C6H15BaO13P3 (P-1): theory against experiment

Volume: calculated: r²SCAN+rVV10 9.95 Å³/atom | experiment: 10.31 Å³/atom (293 K, diffraction)